Task: estimate the LDA result for the (001) surface of rock-salt ZrC in Fm-3m (11.8 Å film).
Answer: electronic DOS in a window of about ±0.2 eV centered on the Fermi energy 0.177 states/eV per atom

Q: What does PBE give for the (101) surface of L10 FePt in P4/mmm (8.7 Å film)?
A: The electronic DOS in a window of about ±0.2 eV centered on the Fermi energy is 0.901 states/eV per atom, the electron spin polarization in an energy window around E$_{F}$ is -55.04 % and the maximum site-projected spin moment is 2.950 μB.

Q: What does LDA give for Co$_{2}$Ga$_{3}$Hf$_{3}$Zn in P$\bar{6}$ (remark: doubtful: it includes the strain energy of another functional's geometry)?
A: The heat of formation is -0.58 eV/atom.

Task: estimate the PBEsol result for delta1-MoN.
Answer: V/N 9.9 Å³ per atom
As measured, MoN (P63mc) has a volume of 10.01 Å³/atom (diffraction).

Q: What does r2SCAN give for a freestanding sheet of MnP$_{2}$S$_{6}$Sn?
A: The directionally averaged hole effective mass (harmonic mean) is 0.650 m₀ and the maximum site-projected spin moment is 4.300 μB.

Q: What does PBEsol give for Cd substituting for Au in YAu4Ag in F-43m (1 in 16)?
A: The a-axis lattice constant is 7.709 angstrom, the average distance from the dopant site to its 6 nearest neighbors is 2.721 angstrom and the lattice volume change on a per-atom basis is 0.660 %.

Task: estimate the LDA result for $\mathrm{Fe_{Ni}}$ in CuNiTiZn in P4mm (12.5% Fe).
Answer: electronic DOS in a window of about ±0.4 eV centered on the Fermi energy 0.763 states/eV per atom

Task: estimate the WC result for the NiPt$_{2}$ (0001) surface in P$\bar{3}$m1 (19.4 Å film) (remark: doubtful: it includes the strain energy of another functional's geometry).
Answer: surface energy γ 1.58 J/m²

Q: What does SevenNet-0 (machine-learned potential) give for MgN$_{2}$Si in P3m1?
A: The heat of formation is -0.91 eV/atom.

Q: What does PBE give for $\mathrm{Si_{As}}$ (site 1 of 5) in As$_{5}$Ga$_{2}$In$_{4}$Sb in P3m1 (6.67% Si) (remark: doubtful)?
A: The net spin magnetization integrated over the cell is 0.456 μB and the maximum site-projected spin moment is 0.020 μB.

Q: What does r2SCAN give for Ge3Si3N8 in Imm2?
A: The a-axis lattice constant is 5.631 angstrom, the b lattice parameter is 5.654 angstrom and the c-axis length is 7.981 angstrom.

Q: What does rev-vdW-DF2 give for the Pb$_{2}$SSe (11$\bar{2}$0) surface in R$\bar{3}$m (4.3 Å film)?
A: The surface energy γ is 0.34 J/m².